DFT results

At the SevenNet-0 (machine-learned potential) level, MoTa5 (P-3m1) shows a cell volume per atom of 17.8 Å³/atom.

At the r2SCAN level, RuTi2 (P4/mmm) shows a cell volume per atom of 15.3 Å³/atom.

At the PBEsol level, In5P2As3 (I-4m2) shows a cell volume per atom of 27.0 Å³/atom.

When PbBr2 (Pnma) at ambient pressure is measured, the volume is 30.32 Å³/atom (diffraction). According to PET-OMAD-S (machine-learned potential), cotunnite-type PbBr2 (6 GPa) has a cell volume per atom of 25.6 Å³/atom.

At the r2SCAN level, RbK5P2 (P3m1) (+0.75% biaxial strain in the (0001) plane) shows a cell volume per atom of 36.3 Å³/atom.

At the SCAN level, TiAg2In (P4mm) shows a cell volume per atom of 17.9 Å³/atom.

At the N12 level, ZnAgSc2 (Cmcm) shows a cell volume per atom of 19.0 Å³/atom.

At the rMS-RPBEl level, Co3TaTi4 (P4/mmm) shows a cell volume per atom of 14.1 Å³/atom.

At the vdW-DF3-opt2 level, LiCuC2 (P4/mmm) shows a cell volume per atom of 13.4 Å³/atom.

According to PBEsol, B2 AlRh (under uniaxial strain of -2% in the [110] direction) has a cell volume per atom of 13.0 Å³/atom.

At the r2SCAN level, LaLuPt2 (Amm2) shows a cell volume per atom of 23.0 Å³/atom.

In the lab, ZrAg (P4/nmm) shows a volume of 19.85 Å³/atom (diffraction). At the LAK level, ZrAg (P-3m1) (remark: doubtful: it relaxed to a cell whose proportions differ from the given one's by over 8%) shows a cell volume per atom of 22.6 Å³/atom.